Simulation summary

- SnPbMnO5 in C2/m, no. 12: PBE+U largest spin moment on one atom 3.070 μB
- AgK2SbF6 in Fm-3m, no. 225: PBEsol volume 19 Å³ per atom
- Mo2W2STe7 in Pm, no. 6: r2SCAN (remark: doubtful: it includes the strain energy of another functional's geometry) formation energy -0.3 eV per atom
- ZnCd3S3Se in Imm2, no. 44: PET-OMat-S (machine-learned potential) volume 25 Å³ per atom
- Cs2SiCl3I3 in R3m, no. 160, fixed Cs2GeCl3I3 cell: PBE calculated band gap 1.1 eV
- CrZnCdO4 in P4322, no. 95: PBE+U formation energy -1.7 eV per atom
- CdZn3Te4 in P3m1, +1.5% uniaxial strain along [0001], other dimensions held: PBE0 calculated band gap 2.2 eV
- VOF in P21/c: revTPSS (remark: doubtful: it includes the strain energy of another functional's geometry) formation energy -2.5 eV per atom
- KSrHfBiO6 in F-43m, -1.5% biaxial strain in the (111) plane: PBE (remark: doubtful) mean electron effective mass 0.36 electron masses
- W2TaCN2 in P3m1, no. 156, at 2 gigapascals: r2SCAN lattice constant a 3.077 Å, density 13.10 g/cm³, mean distance to the nearest neighbour 1.962 Å, mean distance from the Ta site to its 4 nearest neighbours 2.059 Å
- fluorite MgF2 in Fm-3m, no. 225: HSE06 calculated band gap 8.3 eV [experiment: MgF2 (P42/mnm): band gap 12.4 eV (reflectance)]
- FeHfGe2 in Immm, no. 71: PBE net magnetic moment 0.3 μB per atom
- Hf2Ta3C5 in I4/mmm, no. 139: PET-MAD-S 1.6 (machine-learned potential) (remark: without LO-TO splitting) highest zone-center phonon frequency 608 cm⁻¹
- Sn3CuHf5 in P63/mcm, no. 193: PBEsol lattice constant a 8.477 Å, lattice constant c 5.745 Å, density 12.19 g/cm³, mean distance to the nearest neighbour 2.783 Å, shortest distance from Hf to its first shell of neighbours 2.649 Å, longest distance from Hf to its first shell of neighbours 3.060 Å [experiment: a = 8.51 Å (X-ray powder diffraction)]
- HfZrSe4 in I-4m2: PBE (remark: doubtful: so small a gap may close between the k-points) calculated band gap 0.1 eV
- Al5Nb in P6322, no. 182: PET-MAD-S 1.6 (machine-learned potential) lowest optical phonon at the zone centre (negative if imaginary) 123.6 cm⁻¹